First-principles data

formula; symmetry; case; theory; remark; result; experimental value
Ni7Mn; No. 65; same cell size and shape as MnPd7; optPBE-vdW; -; "electronic DOS in a window of about ±0.2 eV centered on the Fermi energy 1.594 states/eV per atom; spin polarization ratio near the Fermi energy -76.54 %; highest spin moment of any atom 3.795 μB"; -
Al2Cd2Y; No. 139; -; PBEsol+SOC; -; electronic DOS in a window of about ±0.2 eV centered on the Fermi energy 0.243 states/eV per atom; -
vanadium dioxide(R); -; -2.25% strain applied along the [110] axis; GGA-PBEsol; -; "electronic DOS in a window of about ±0.2 eV centered on the Fermi energy 0.500 states/eV per atom; spin polarization ratio near the Fermi energy 87.88 %; highest spin moment of any atom 0.879 μB; total energy per atom referenced to zero strain 7.487 meV/atom; axial stress under uniaxial loading (tensile positive) -11.31 GPa"; -
Sn4Ni3; No. 12; -1.2% strain applied along the [100] axis; GGA-PBEsol; doubtful: the average over energy may be far from the value at the Fermi level itself, and can even change the other way; electronic DOS in a window of about ±0.2 eV centered on the Fermi energy 0.402 states/eV per atom; -
rutile-type copper(II) fluoride; No. 136; -; MS-B86bl; -; electronic DOS in a window of about ±0.2 eV centered on the Fermi energy 1.022 states/eV per atom; -
Al6W2Ti; No. 21; at 6 GPa; vdW-DF; -; electronic DOS in a window of about ±0.2 eV centered on the Fermi energy 0.782 states/eV per atom; -
AlFe6Ge; No. 187; AFM stacking of FM (0001) layers; PBEsol+SOC; -; "electronic DOS in a window of about ±0.2 eV centered on the Fermi energy 1.319 states/eV per atom; highest spin moment of any atom 1.537 μB; magnitude of the largest atomic orbital magnetic moment 0.052 μB; energy relative to the ferromagnetically initialized state 102.5 meV per Fe atom"; -
PtVTi2; No. 40; -; LDA; -; electronic DOS in a window of about ±0.2 eV centered on the Fermi energy 0.885 states/eV per atom; -
MnZn2InN; P4/mmm; -; BLYP; -; "electronic DOS in a window of about ±0.2 eV centered on the Fermi energy 0.454 states/eV per atom; spin polarization ratio near the Fermi energy 3.78 %; highest spin moment of any atom 3.054 μB"; -
Ca2CrO4; I4/mmm; -; GGA-PBEsol; -; "electronic DOS in a window of about ±0.2 eV centered on the Fermi energy 0.324 states/eV per atom; spin polarization ratio near the Fermi energy 85.76 %; highest spin moment of any atom 1.357 μB"; -
diamond cubic tin; -; -; GGA-PBEsol; -; "electronic DOS in a window of about ±0.2 eV centered on the Fermi energy 0.069 states/eV per atom; Voigt–Reuss–Hill shear modulus 22.16 GPa; VRH-averaged elastic modulus E 56.53 GPa; elastic stiffness coefficient c11 62.45 GPa; elastic stiffness coefficient c12 31.69 GPa; elastic stiffness coefficient c44 28.31 GPa"; "C11 = 69.1 GPa (α (diamond cubic)), C12 = 29 GPa (diamond), C44 = 36.2 GPa (inelastic neutron scattering); Sn (body-centred tetragonal, I41/amd): Young's modulus = 55 GPa; Sn (β (tetragonal), I41/amd): shear modulus = 20.6 GPa"
L10 PtCo; -; +1% strain applied along the [001] axis; optB88-vdW; -; "electronic DOS in a window of about ±0.2 eV centered on the Fermi energy 1.128 states/eV per atom; Fermi-surface average of v_F 3.707 10⁵ m/s; spin polarization ratio near the Fermi energy -64.86 %; highest spin moment of any atom 1.822 μB; total energy per atom referenced to zero strain 0.696 meV/atom; axial stress under uniaxial loading (tensile positive) 2.068 GPa"; PtCo (P4/mmm): ordered moment = 1.7 μB (for Co, on a powder)
Ni4BPb; No. 123; -; r²SCAN; -; "electronic DOS in a window of about ±0.2 eV centered on the Fermi energy 0.586 states/eV per atom; Voigt–Reuss–Hill shear modulus 47.16 GPa; VRH-averaged elastic modulus E 128.5 GPa; elastic stiffness coefficient c11 212.8 GPa; elastic stiffness coefficient c12 174.4 GPa; elastic stiffness coefficient c13 95.69 GPa"; -
GaZn2Lu; No. 63; -; mBEEF; -; electronic DOS in a window of about ±0.2 eV centered on the Fermi energy 0.269 states/eV per atom; -
ZrHf4N4; No. 87; (001)-plane biaxial strain: -1.5%, cell clamped out of plane; HSE; doubtful: the average over energy may be far from the value at the Fermi level itself, and can even change the other way; electronic DOS in a window of about ±0.2 eV centered on the Fermi energy 0.355 states/eV per atom; -
LaZn3Al; I4mm; +1.6% uniaxial strain along [110], other dimensions held; HLE17; -; electronic DOS in a window of about ±0.2 eV centered on the Fermi energy 0.673 states/eV per atom; -
SnCo2Fe; No. 123; -; rMS-RPBEl; -; "electronic DOS in a window of about ±0.2 eV centered on the Fermi energy 0.399 states/eV per atom; Fermi-surface average of v_F 4.667 10⁵ m/s; spin polarization ratio near the Fermi energy -8.33 %; highest spin moment of any atom 2.959 μB"; -
InHgPdPt; No. 47; -; rSCAN; -; "electronic DOS in a window of about ±0.2 eV centered on the Fermi energy 0.412 states/eV per atom; Fermi-surface average of v_F 7.224 10⁵ m/s"; -
Zr4HfSiN2; P-6m2; +2.4% biaxial strain in the (0001) plane, other dimensions held; GGA-PBEsol; -; "electronic DOS in a window of about ±0.2 eV centered on the Fermi energy 0.636 states/eV per atom; total energy per atom referenced to zero strain 20.27 meV/atom; mean in-plane stress (negative in compression) 7.880 GPa"; -
Cr3Ta3Ge2; No. 155; -; LDA; -; electronic DOS in a window of about ±0.2 eV centered on the Fermi energy 0.536 states/eV per atom; -
Cd4NiLa2Ge2; No. 139; same cell size and shape as La2NiAl4Ge2; vdW-DF2; -; electronic DOS in a window of about ±0.2 eV centered on the Fermi energy 0.449 states/eV per atom; -
MoTa; No. 227; same cell size and shape as WMo; r²SCAN; -; "electronic DOS in a window of about ±0.2 eV centered on the Fermi energy 0.641 states/eV per atom; Voigt–Reuss–Hill shear modulus 86.04 GPa; VRH-averaged elastic modulus E 235.1 GPa; elastic stiffness coefficient c11 451.7 GPa; elastic stiffness coefficient c12 213.7 GPa; elastic stiffness coefficient c44 69.11 GPa"; -
CuCd6; No. 148; -; r²SCAN; -; electronic DOS in a window of about ±0.2 eV centered on the Fermi energy 0.285 states/eV per atom; -
VRh3; Pm-3m; +1.6% biaxial strain in the (001) plane; LDA; doubtful: the average over energy may be far from the value at the Fermi level itself, and can even change the other way; electronic DOS in a window of about ±0.2 eV centered on the Fermi energy 0.640 states/eV per atom; -
CoSr2Ge; No. 160; -1% strain applied along the [0001] axis; r²SCAN+rVV10; -; "electronic DOS in a window of about ±0.2 eV centered on the Fermi energy 0.999 states/eV per atom; total energy per atom referenced to zero strain 0.471 meV/atom; axial stress under uniaxial loading (tensile positive) -0.467 GPa"; -
BiZrEr; No. 129; at 1.5 GPa; r²SCAN; doubtful; electronic DOS in a window of about ±0.2 eV centered on the Fermi energy 2.141 states/eV per atom; -
ZrSc2O; No. 194; -; HSEsol; -; electronic DOS in a window of about ±0.2 eV centered on the Fermi energy 0.592 states/eV per atom; -
GaIn4N4As; No. 119; -; r²SCAN; -; electronic DOS in a window of about ±0.2 eV centered on the Fermi energy 0.119 states/eV per atom; -
ZnGeTe2; No. 123; -; r²SCAN; -; "electronic DOS in a window of about ±0.2 eV centered on the Fermi energy 0.259 states/eV per atom; Fermi-surface average of v_F 5.430 10⁵ m/s"; -
Ni2TaP2; No. 164; -; optPBE-vdW; -; electronic DOS in a window of about ±0.2 eV centered on the Fermi energy 0.564 states/eV per atom; -
V2ZrN; No. 129; -; PBEsol+SOC; -; electronic DOS in a window of about ±0.2 eV centered on the Fermi energy 0.808 states/eV per atom; -
RuTa; No. 74; -; optB86b-vdW; -; "electronic DOS in a window of about ±0.2 eV centered on the Fermi energy 0.659 states/eV per atom; Fermi-surface average of v_F 4.086 10⁵ m/s"; -